Q: What does r2SCAN+SOC give for MnS6F2 (C2/m) (-3.6% biaxial strain in the (010) plane, other dimensions held)?
A: The net moment is 0.56 μB per atom.

Task: estimate the HSE06 result for ordered CaGe2Se1.5S1.5 (P2/m).
Answer: energy of formation -0.78 eV per atom

Task: estimate the GFN1-xTB (tight binding) result for Ti6C3N2 (C2/m) (-2% biaxial strain in the (010) plane).
Answer: volume 10.2 Å³ per atom

Task: estimate the PBEsol result for CuBi2F8 (C2/m).
Answer: net moment 0.09 μB per atom

Q: What does HSE06 give for ScV2B6 (P63/mmc)?
A: The theoretical band gap is 0.00 eV.

Task: estimate the r2SCAN+D3(BJ) result for C6H8N2O3 (C2/c) (under an applied pressure of 3 GPa) (remark: doubtful).
Answer: mean electron mass 3.24 electron masses

Q: What does HSE06 give for CsUF6 (R-3)?
A: The energy of formation is -3.72 eV per atom.
In the lab, it shows a formation enthalpy of -2739 kJ/mol, or -3.549 eV/atom (298.15 K, solution calorimetry).

Task: estimate the LDA result for TaVO5 (Pmc2_1).
Answer: theoretical band gap 1.66 eV

Q: What does r2SCAN+D3(BJ)+SOC give for Au4CuBi4 (I-42m)?
A: The volume is 23.7 Å³ per atom.

Task: estimate the HSE06+BSE result for PbGeS2O8 (R-3m) (same cell size and shape as BaGeS2O8).
Answer: refractive index at 589 nm with excitons 2.107

Q: What does SG4 give for Cu6PbWS8 (F-43m)?
A: The energy of formation is -0.31 eV per atom.

Q: What does r2SCAN+rVV10 give for TaSiC2 (Pmm2)?
A: The density of states within about 0.2 eV of the Fermi level is 0.297 states/eV per atom.

Q: What does PBEsol give for Ta2IrAl5 (C2/m) (under uniaxial strain of +2.4% in the [010] direction)?
A: The volume is 15.8 Å³ per atom.

Q: What does vdW-DF3-opt1 give for MgMoN2 (P6_3mc)?
A: The theoretical smallest direct gap is 1.290 eV.

Q: What does HSE06 give for YMnC2 (Cmcm) (up-up-down-down spin configuration)?
A: The density of states within about 0.4 eV of the Fermi level is 0.198 states/eV per atom and the largest spin moment on one atom is 2.227 μB.

Task: estimate the PBEsol result for CdH12TeO9 (R3).
Answer: theoretical smallest direct gap 4.389 eV

Q: What does SCAN+rVV10 give for ordered In0.5Ga0.5As0.75Sb0.25 (Fmm2)?
A: The volume is 26.7 Å³ per atom.

Q: What does HSE06 give for SnPb4S2Te3 (I4mm)?
A: The lattice constant a is 4.456 Å, the lattice constant c is 31.57 Å, the density is 7.388 g/cm³, the mean distance to the nearest neighbour is 2.959 Å, the shortest distance from Te to its first shell of neighbours is 3.084 Å and the longest distance from Te to its first shell of neighbours is 3.622 Å.

Task: estimate the LDA result for Gd3Pt2AuIn3 (P-62m) (same cell size and shape as La3Pt2AuIn3).
Answer: density of states within about 0.2 eV of the Fermi level 0.772 states/eV per atom, spin polarisation near the Fermi level -14.91 % and largest spin moment on one atom 6.912 μB

Q: What does DD-r2SCANH give for CS2 (Cmce) (under an applied pressure of 0.5 GPa)?
A: The theoretical smallest direct gap is 5.368 eV.

Task: estimate the SevenNet-0 (machine-learned potential) result for ordered Hf0.5Zr0.25Ti0.25O2 (I-42m).
Answer: volume 11.2 Å³ per atom

Task: estimate the HSE06 result for Re3Se2Te4 (P-6m2).
Answer: net moment 0.25 μB per atom

Q: What does PET-OMAD-S (machine-learned potential) give for ordered Cd0.75Zn0.25Se0.625Te0.375 (P3m1)?
A: The energy of formation is -0.49 eV per atom.

Q: What does PET-OMat-S (machine-learned potential) give for Mg2Pd5Ag3Au2 (Cm)?
A: The volume is 16.5 Å³ per atom.